Simulation summary

Calculations on the calcium cobalt phosphide CaCo2P2 [I4/mmm] with GGA-PBE yield a unit-cell parameter a of 3.853 Å and a lattice constant c of 9.574 Å. When it is measured, a = 3.851, c = 9.555 Å (2 K, neutron powder diffraction).

Calculations on ordered Sc0.8In0.2N(0 1 0) [Immm] (4.5 Å thin film) with LDA yield an EA of 3.31 eV.

Calculations on the (11-20) surface of strontium nitride Sr2N [R-3m] (9.5 Å thin film) with r2SCAN+D3(BJ) yield a DOS within ~0.2 eV of EF of 0.350 states/eV per atom.

Calculations on Ga2In4As2PSb3 [C2] with WC (remark: doubtful: it includes the strain energy of another functional's geometry) yield an excess enthalpy over a mechanical mixture of C2 In4Ga2P3Sb3 and C2 In4Ga2As3Sb3 of -1.132 meV/atom.

Calculations on Mn incorporated on the Fe sublattice in FePt2Co intermetallic [P4/mmm] (1 out of 8) with GGA-PBEsol yield a DOS within ~0.4 eV of EF of 0.891 states/eV per atom, a spin polarization around the Fermi energy of -30.91 %, a net spin magnetization integrated over the cell of 44.19 μB and a maximum spin magnetic moment on a single atom of 3.330 μB.

With PET-MAD-S 1.6+D3(BJ) (machine-learned potential), we obtain for P incorporated on the Se sublattice (site 3 of 4) in Zr2HfS2Se4 [P3m1] (1 out of 16) a substitutional energy of 2.13 eV.

Calculations on Ca4Cl5F3 [P-43m] with LDA (remark: doubtful: the cell and its end members may not have kept one structure) yield an excess enthalpy over a mechanical mixture of Fm-3m CaF2 and Fm-3m CaCl2 of 212.5 meV/atom.

With GGA-PBE, we obtain for Ga substituting for Al (site 7 of 7) in Al13Os4 [C2/m] (3.85% Ga) a DOS within ~0.4 eV of EF of 0.254 states/eV per atom.

Calculations on D022 Al3Ta(1 0 0) (7.7 Å thin film) with GGA-PBE yield a surface formation energy of 1.98 J/m2.

With PBE+D3(BJ), we obtain for a free-standing 2D crystal of 4H(b)-TaSe2 (thickness of 4 layers) a DOS within ~0.2 eV of EF of 0.625 states/eV per atom.

Calculations on SiGeCOS [Cc] with LAK (remark: doubtful: it includes the strain energy of another functional's geometry) yield a ΔHf of -0.59 eV/atom.

With PBE+D3(BJ), we obtain for a sheet of MoReS4 [C2/m] (1 layer) a workfunction of 4.50 eV.

Calculations on WSSe [R3m] with PBE+D3(BJ) yield a unit-cell parameter a of 3.219 Å, a lattice constant c of 18.56 Å, a crystallographic density Dx of 8.822 g/cc, an average nearest-neighbor distance of 2.451 Å and a mean spacing of neighbouring layers of 6.185 Å.

With GGA-PBE, we obtain for the (111) surface of Al3Ag [Pm-3m] (4.7 Å film) a surface formation energy of 0.68 J/m2.

With MACE-MPA-0 (machine-learned potential), we obtain for the (1 0 0) surface of hafnium zirconium titanium nitride HfZrTi4N6 [C2/m] (13.8 Å thin film) a surface formation energy of 2.55 J/m2.

With HSE06+D3(BJ)-ATM, we obtain for the (10-10) surface of Sc2InN3 [P-3m1] (5.6 Å film) an ionization potential (IP) of 4.22 eV.

Calculations on BiSnSbTe4 [R3m] with vdW-DF-cx yield a mean atomic volume of 33.3 Å3/atom.

Calculations on AlGaNP(11-20) [P3m1] (3.5 Å thin film) with GGA-PBE yield an ionization potential (IP) of 5.52 eV.

With GGA-PBEsol, we obtain for the (010) surface of HfTi [Cm] (7.6 Å film) a calculated energy gap of 0.00 eV.

Calculations on F incorporated on the O sublattice in copper oxide Cu2O [Pn-3m] (1 out of 8) with RPBE (remark: doubtful) yield a net spin magnetization integrated over the cell of 0.001 μB and a maximum spin magnetic moment on a single atom of 0.000 μB.

Calculations on the (1 0 0) surface of vanadium cobalt nickel silicide VCoNiSi6 [I4mm] (7.2 Å thin film) with GGA-PBE yield a surface formation energy of 1.42 J/m2.

Calculations on open-framework Si (Si24) with GGA-PBEsol yield a unit-cell parameter a of 3.822 Å, a length of lattice vector b of 10.70 Å and a lattice constant c of 12.66 Å. Experimentally, it has a = 3.815, b = 10.684, c = 12.628 Å (single crystal, 100 K, single-crystal X-ray diffraction, on the paper's own axes).

Calculations on a free-standing 2D crystal of ordered Sn0.5Ge0.5BrI [P2/m] (thickness of 2 layers) with HSE06@PBE yield an EA of 3.97 eV.

With GGA-PBEsol, we obtain for a neutral Se-on-S antisite defect (site 3 of 3) in a sheet of ordered WS1.5Se0.5 (36-site supercell) a distance between the outermost atomic planes of 3.481 Å, a mean outward relaxation of the nearest neighbours around the defect of 0.005 Å and a maximum host-atom displacement of 0.045 Å.